In2BP3O12 (P63/m): calculated and measured properties

Volume. Calculations give 13.56 Å³/atom with BLYP, 12.25 Å³/atom with LDA, 13.14 Å³/atom with PBE, 12.63 Å³/atom with r2SCAN, 12.7 Å³/atom with PBEsol, 12.81 Å³/atom with PBE0, 12.47 Å³/atom with r2SCAN+D3, 12.69 Å³/atom with LAK, 13.14 Å³/atom with B3LYP, 13.32 Å³/atom with vdW-DF2, 12.57 Å³/atom with r2SCANh, 12.47 Å³/atom with r2SCAN+D4, 12.8 Å³/atom with HSE06 and 12.77 Å³/atom with PBE+D3. Experiment gives 12.42 Å³/atom (293 K, diffraction).

Lattice constant c. Calculations give 7.858 Å with rVV10, 7.814 Å with vdW-DF-cx, 7.899 Å with PBE, 7.815 Å with HSE06, 7.999 Å with RPBE, 7.845 Å with PBE+D3, 7.702 Å with LDA, 7.757 Å with r2SCAN0, 7.805 Å with PBEsol, 7.97 Å with BLYP, 7.752 Å with HSEsol, 7.811 Å with LAK, 7.816 Å with PBE0 and 7.798 Å with r2SCAN. Experiment gives 7.737 Å (293 K, diffraction).

Lattice constant a. Calculations give 8.183 Å with SCAN, 8.252 Å with HSE06, 8.223 Å with PBEsol, 8.205 Å with r2SCAN, 8.317 Å with PBE, 8.132 Å with LDA, 8.164 Å with r2SCAN+D4, 8.226 Å with PBE+D3, 8.188 Å with HSEsol, 8.208 Å with optB88-vdW, 8.253 Å with PBE0, 8.182 Å with vdW-DF-cx, 8.147 Å with r2SCAN+rVV10 and 8.409 Å with BLYP. In the lab it is 8.17 Å (293 K, diffraction).